SCAN run on Na4Br3Cl (Pm-3m), +2% biaxial strain in the (001) plane finished: atomic volume = 25 Å³/atom
PET-MAD-S 1.6 (machine-learned potential) run on ZnTe finished: atomic volume = 29 Å³/atom; vs expt.: volume = 28.22 Å³/atom (diffraction)